GGA-PBE gives CsGeBr3 in Pm-3m (on the lattice of CsSnBr3) a harmonic average of the effective mass of holes over crystal directions of 0.165 m0.

SevenNet-l3i5 (machine-learned potential) predicts that Ga$_{2}$ZnS$_{2}$Se$_{2}$ in C2 has a lowest zone-center optical phonon frequency (negative if imaginary) of 79.04 cm-1.

GGA-PBEsol gives TiZrBa$_{2}$O$_{6}$ in Amm2 (remark: doubtful: it includes the strain energy of another functional's geometry) a ΔE$_{f}$ of -3.3 eV per atom.

PBE+D3(BJ) gives NiO2 in R-3m (+2.4% biaxial strain in the (0001) plane) a strain-induced change in total energy of 13.04 meV atom⁻¹ and a mean biaxial stress (tension positive) of 8.000 GPa.

GGA-PBEsol predicts that GeSnSi$_{4}$N$_{8}$ in P1 has a longest Si–X distance (X = first-shell neighbor) of 1.813 Å.

GGA-PBEsol gives GaInPSb in P3m1 (fixed InGaAsSb cell) a lowest zone-center optical phonon frequency (negative if imaginary) of 43.99 cm-1.

GGA-PBEsol gives corundum-type In$_{2}$O$_{3}$ in R$\bar{3}$c (-1.5% uniaxial deformation along [0001]) a mean atomic volume of 13 A^3/atom. Experiment gives unstrained In2O3 (R-3c) a volume of 12.61 Å³/atom (diffraction).

GGA-PBEsol predicts that Sr$_{2}$AsNbTe$_{6}$ in P$\bar{3}$m1 has a theoretical band gap E$_{g}$ of 0.0 eV.